crystal, symmetry, system, experiment, method, remark, result
As2CoKMn, "I-4m2, tetragonal", -, -, DFT-PBEsol, -, net magnetization 0.29 μB/atom
NbMo3O8, -, sheet, -, MACE-MPA-0 (machine-learned potential), doubtful: the cell and its end members may not have kept one structure, mixing enthalpy ΔH_mix with respect to MoO2 and NbO2 in the same 2D structure 6.619 meV per atom
LaSbTe, "P4/nmm, tetragonal", "(100) surface plane, 8.7 Å thick film", -, DFT-PBEsol, -, ionization potential 4.36 eV
baddeleyite-type TiO2, P21/c, "(010) surface, 7.3 Å film", "TiO2 (anatase, I41/amd): ionisation energy 7.3 eV (valence band maximum relative to vacuum)", DFT-PBE, -, ionization potential 5.69 eV
WMoS4, P-3m1, "Sb substituting for Mo, 1 in 8", -, PBE+D3(BJ), -, energy of substitution 5.63 eV
rhombohedral LaAlO3, R-3c, -, formation enthalpy -3588 kJ/mol for La2Al2O6 (298 K), MACE-MPA-0 (machine-learned potential), -, ΔHf -3.47 eV/atom
AlGa2N3, "Cmc21, orthorhombic", -, -, DFT-PBE, -, volume per atom 11.4 Å³/atom
B1 zinc oxide, -, "neutral Zn-site vacancy, in the oxygen-rich limit, using a cell of 32 atoms", -, DFT-PBE, -, formation energy 1.06 eV
CrMoN2, "P-3m1, trigonal", -, -, DFT-r2SCAN, -, volume per atom 9.0 Å³/atom
H8Li3N4Na, "C2, monoclinic", -, -, PET-OMAD-S (machine-learned potential), doubtful: the cell and its end members may not have kept one structure, mixing energy relative to NaH2N and LiH2N in the Fddd structure 11.83 meV per atom
AsBrMo, -, atomically thin sheet, -, HSEsol, -, calculated largest energy gap near the Fermi level 1.509 eV; calculated energy separation between the highest filled and lowest empty states 1.509 eV
N2NbTa, "P31m, trigonal", -, -, DFT-PBE, -, length of lattice vector a 5.232 angstrom; cell parameter along the c axis 5.839 angstrom
B2 MoW, "Pm-3m, cubic", "(110) surface plane, 17.8 Å thick film", -, EAM (force field), -, surface formation energy 2.39 J m⁻²
NaGdO2, I41/amd, "(001) surface, 5.3 Å film", -, DFT-PBE, -, highest spin magnetic moment among all atomic sites 6.765 μB
AlGaIn2O6, "R3, rhombohedral", -, -, DFT-PBE, -, effective mass of electrons 0.22 m₀
NiAs-type PtSn, -, -, volume 19.81 Å³/atom (diffraction), PET-OMat-S (machine-learned potential), -, volume per atom 20.8 Å³/atom